PBEsol predicts that InCa2SbO6 [C2/m, no. 12] (biaxially strained by +0.8% in the (100) plane) has a ⟨ε∞⟩ of 4.358 and a directionally averaged long-wavelength refractive index of 2.088. r2SCAN gives ZnHf3 [Pm-3m, no. 221] (remark: without LO-TO splitting) a top zone-centre optical mode of 154 cm⁻¹. r2SCAN gives Ga2Zn2LuSr [P-3m1, no. 164] an intrinsic resistivity at 300 K of 26.3 μΩ-cm. TASK gives Sr6SeTe5 [C2/m] (remark: doubtful) an electron band mass of 0.36 m₀. HSE06 gives Sc2N [P63mc, no. 186] (biaxially strained by +3.6% in the (11-20) plane) a computed VBM–CBM gap of 0.00 eV. rVV10 gives Ti2PtS3Se3 [P3m1, no. 156] (at the lattice parameters of PtZr2S3Se3) (remark: doubtful: the gap is so narrow that the bands may be crossed or inverted) a computed minimum direct band gap of 0.089 eV. GAM gives NaLi2Ta3O6 [Cm] a lowest q = 0 optical phonon frequency ν_opt (minus sign if imaginary) of 142.9 cm⁻¹. PET-MAD-S 1.6 (machine-learned potential) predicts that Ta5MoPt2 [P-4m2] has a transverse acoustic velocity vT in polycrystalline form of 1.828 km s⁻¹ and an elastic-constant Debye temperature TD of 239.5 K. r2SCAN-L predicts that NaBiSe2 [R3m] has an E_form of -0.80 eV atom⁻¹. LDA gives Pb2GeSn [P-4m2, no. 115] (remark: without LO-TO splitting) a top zone-centre optical mode of 177 cm⁻¹. rVV10 predicts that Ru2IrNi2Al5 [P4mm] (remark: doubtful: it includes the strain energy of another functional's geometry) has an E_form of -0.70 eV atom⁻¹. HSE06 gives TlY2CsTe4 [P-6m2, no. 187] a volume of 37.2 Å3/atom. r2SCAN gives ZrSi2C3 [Imm2, no. 44] (+3% [010] uniaxial strain) a lowest q = 0 optical phonon frequency ν_opt (minus sign if imaginary) of 181.2 cm⁻¹. HISS gives In3Mg2 [R-3m, no. 166] (remark: without LO-TO splitting) a top zone-centre optical mode of 236 cm⁻¹. PBEsol gives Sc4S4TeSe [C2/m, no. 12] a transverse acoustic velocity vT in polycrystalline form of 3.024 km s⁻¹ and an elastic-constant Debye temperature TD of 351.1 K. HSE06 predicts that Nb3HfCN3 [Pm-3m, no. 221] has a density of states N(E) averaged over approximately EF ± 0.2 eV of 0.369 states/eV per atom. PBEsol predicts that sphalerite zinc telluride has a computed VBM–CBM gap of 1.24 eV. As measured, it has a band gap of 2.3 eV (zincblende). PET-MAD-S 1.6+D3(BJ) (machine-learned potential) gives NiYSb [F-43m, no. 216] (biaxially strained by -3.6% in the (001) plane) an E_strained − E_unstrained of 41.64 meV atom⁻¹ and an average in-plane normal stress (+ tensile, − compressive) of -9.669 GPa. LDA gives zirconium germanate [Cmmm, no. 65] a computed minimum direct band gap of 1.409 eV. PET-OMat-S (machine-learned potential) predicts that Pd5Rh [P4/mmm, no. 123] (biaxially strained by -1% in the (100) plane) has an E_strained − E_unstrained of 2.258 meV atom⁻¹ and an average in-plane normal stress (+ tensile, − compressive) of -2.416 GPa. HSE06 gives VMo [Pm-3m] a volume of 14.1 Å3/atom. PBEsol predicts that Zn3Sc6CdMg2 [Cmmm, no. 65] has a bulk modulus B of 67 GPa. vdW-DF-C09 predicts that BaSi2 [P4332] (+2.4% biaxial strain in the (001) plane) (remark: without LO-TO splitting) has a top zone-centre optical mode of 362 cm⁻¹. As measured, BaSi2 (orthorhombic, Pnma) has a highest zone-centre phonon of 486 cm⁻¹ (film, Raman microscopy). SevenNet-l3i5 (machine-learned potential) gives GaCu8 [I4/mmm, no. 139] (remark: without LO-TO splitting) a top zone-centre optical mode of 224 cm⁻¹. HSEsol gives LiZrSe2 [P-3m1] a volume of 19.4 Å3/atom. PBEsol predicts that CuPtSn8 [C222] has an E_form of -0.18 eV atom⁻¹. TPSS predicts that MgHg6Te7 [R3m] (+1.6% uniaxial strain along [0001]) has a computed VBM–CBM gap of 0.00 eV. HSE06 gives Zn4CdS2Te3 [Cm] a volume of 26.2 Å3/atom. PBEsol gives BiSbIn2S6 [Pm, no. 6] a transverse acoustic velocity vT in polycrystalline form of 1.655 km s⁻¹ and an elastic-constant Debye temperature TD of 188.4 K. rVV10 gives Ta3Nb [Immm, no. 71] (pressurized to 8 GPa) a volume of 18.0 Å3/atom. r2SCAN+SOC gives Pt2Hf [I4/mmm, no. 139] a density of states N(E) averaged over approximately EF ± 0.2 eV of 0.598 states/eV per atom and a Fermi-surface average of vF of 3.777 10⁵ m/s. PBEsol gives Al2PSb [P3m1, no. 156] (pressurized to 2 GPa) a volume of 23.8 Å3/atom.